Calculated properties

| Crystal | Space group | Case | Functional | Remark | Result | lab value |
|---|---|---|---|---|---|---|
| magnesium monoxide | - | - | revPBE+D3(BJ) | - | average volume per atom 9 Å3/atom | volume 9.34 Å³/atom (296 K, diffraction) |
| TaReSi4 | C2/m | - | vdW-DF2 | doubtful: it includes the strain energy of another functional's geometry | formation energy per atom 0.0 eV/atom | - |
| YScSiO5 | C2 | substitutional F on the O site (site 3 of 10), on 1 of 20 sublattice sites | r²SCAN+D3(BJ) | doubtful: it includes the strain energy of another functional's geometry | energy of substitution 2.3 eV | - |
| diamond cubic Si | Fd-3m | (111) surface, 6.3 Å film, hydrogen-capped | DFT (PBE) | - | conduction band minimum below the vacuum level 3.5 eV | - |
| CdZnSe2 | R3m | (11-20) surface, 4.1-Å-thick slab | HSE06@PBE | - | conduction band minimum below the vacuum level 3.3 eV | - |
| Zn2HfSnO6 | R3 | neutral Zn vacancy (site 2 of 2), 40-atom cell | DFT (PBE) | - | avg. 1NN radial relaxation around the defect (+ outward, − inward) 0.213 Å; greatest distance moved by any host atom 0.253 Å | - |
| WMoO2S2 | P-6m2 | - | optB88-vdW | - | density of states within about 0.4 eV of the Fermi energy 0.135 states/eV per atom | - |
| NbVO5 | Cm | (010) surface, 7.4-Å-thick slab | hybrid DFT (HSE06) | - | VBM depth below vacuum 8.1 eV | - |
| Pt2GaSb | Pmn21 | - | PET-OMat-S (machine-learned potential) | - | min. optical phonon freq. at Γ (imag. as negative) 51.01 cm-1 | - |
| GeSiN2O | P21 | (001) surface, 9.6-Å-thick slab | WC | - | calculated lowest direct bandgap 3.001 eV | - |
| rutile hafnium(IV) oxide | - | (001) surface, 11.2-Å-thick slab | DFT (r2SCAN) | - | calculated VBM–CBM gap 4.1 eV | bulk HfO2 (phase not stated): band gap 5.8 eV (approximate) |
| gold | - | (111) surface, 4.7-Å-thick slab | rSCAN | - | WF 5.5 eV | work function 5.31 eV (fcc, (111) face) |
| L12 TiZn3 | Pm-3m | (111) surface, 8.9-Å-thick slab | WC | doubtful: it includes the strain energy of another functional's geometry | surface energy 1.6 J/m² | - |
| CaMg2CdN2I2 | Cmm2 | - | PET-OMat-S (machine-learned potential) | - | bulk modulus K 39 GPa | - |
| WZrSi2 | Pmc21 | (010) surface, 14.9-Å-thick slab | DFT (r2SCAN) | - | surface energy 1.9 J/m² | - |
| NiGa2Se4 | I-42m | - | DFT (PBE) | - | lattice constant a 5.454 Å; c lattice constant 11.47 Å; calculated density 5.005 g/cc; average distance from each atom to its closest neighbor 2.400 Å; smallest interatomic separation 2.374 Å | - |
| Si5GeN8 | Pm | - | hybrid DFT (HSE06) | doubtful: it includes the strain energy of another functional's geometry | mixing energy relative to Ge3N4 and Si3N4 in the P63/m structure 10.59 meV/atom | - |
| CoNiSi4 | R-3m | (11-20) surface, 7.5-Å-thick slab | DFT (PBE) | doubtful: it includes the strain energy of another functional's geometry | surface energy 1.5 J/m² | - |
| elemental tin | I41/amd | - | rVV10 | - | calculated VBM–CBM gap 0.0 eV | Sn (α): band gap 0.0 eV (300 K, direct) |
| BaSrCa8 | P4/m | - | DFT (LDA) | doubtful: it includes the strain energy of another functional's geometry | formation energy per atom 0.0 eV/atom | - |
| AlCu | R-3m | neutral Al-on-Cu antisite, 32-atom cell | DFT (r2SCAN) | - | density of states within about 0.4 eV of the Fermi energy 0.299 states/eV per atom | - |
| CdHgSSe | R3m | substitutional Cu on the Cd site, 25% Cu-doped | DFT (PBE) | - | lattice constant a 4.228 Å; c lattice constant 20.92 Å; mean dopant-site bond length (CN = 4) 2.402 Å; change in average atomic volume -5.032 % | - |
| K2O6BrCl | R3m | - | DFT (LDA) | - | effective mass of electrons 0.76 m_e | - |
| graphite (carbon) | P63/mmc | freestanding sheet, 1-layer | optB88-vdW | doubtful | cleaving energy 0.5 J/m² | - |
| ScCuOS | Pmm2 | substitutional Zn on the Cu site, 25% Zn-doped | DFT (PBEsol) | - | calculated widest gap in the density of states around EF 0.327 eV; calculated HOMO-LUMO gap 0.000 eV | - |
| AgBiPI | R3m | (11-20) surface, 4.1 Å film | hybrid DFT (HSE06) | - | conduction band minimum below the vacuum level 3.6 eV | - |
| hcp iridium | P63/mmc | (0001) surface, 20.0-Å-thick slab | DFT (PBE) | - | density of states within about 0.2 eV of the Fermi energy 1.355 states/eV per atom | - |
| CdHgS2 | Pmn21 | (100) surface, 8.3-Å-thick slab | RPBE | - | VBM depth below vacuum 5.8 eV | - |
| Sn3Ge7 | Cm | substitutional Sb on the Sn site (next to 2 Ge and 2 Sn), 11.1% Sb-doped | AM05 | - | density of states within about 0.4 eV of the Fermi energy 0.126 states/eV per atom | - |
| MgCdO2 | P-4m2 | - | MACE-MPA-0+D3(BJ) (machine-learned potential) | - | mixing energy relative to CdO and MgO in the F-43m structure 5.484 meV/atom | - |
| TaMoCN | P3m1 | (11-20) surface, 5.8-Å-thick slab | DFT (PBEsol) | - | calculated VBM–CBM gap 0.0 eV | - |
| InAl3N4 | Cm | (010) surface, 4.8-Å-thick slab | PET-OMAD-S (machine-learned potential) | - | surface energy 2.0 J/m² | - |